hybrid DFT (HSE06) predicts that Cu3In2GaSe6 (C2) has a theoretical least direct gap of 1.00 eV, a density of 5.57 g/cm³ and an energy above competing phases of 3 meV/atom.
r2SCANh predicts that Na3GeTe3 (P21/c) has a theoretical least direct gap of 2.22 eV, a theoretical band gap with spin-orbit coupling of 2.14 eV, a density of 3.89 g/cm³ and an energy above competing phases of 8 meV/atom. As measured, Na3GeTe3 (monoclinic) has a density of 3.91 g/cm³ (X-ray density).
hybrid DFT (HSE06) predicts that Ba3GeO (Pnma) has a theoretical least direct gap of 0.64 eV. Experimentally, it has an optical gap of 0.58 eV (at an unstated temperature, by diffuse reflectance, on a polycrystal).
HSEsol gives CsSmCdTe3 (Cmcm) (remark: 4f levels left out) a theoretical least direct gap of 2.14 eV and a theoretical band gap with spin-orbit coupling of 1.82 eV.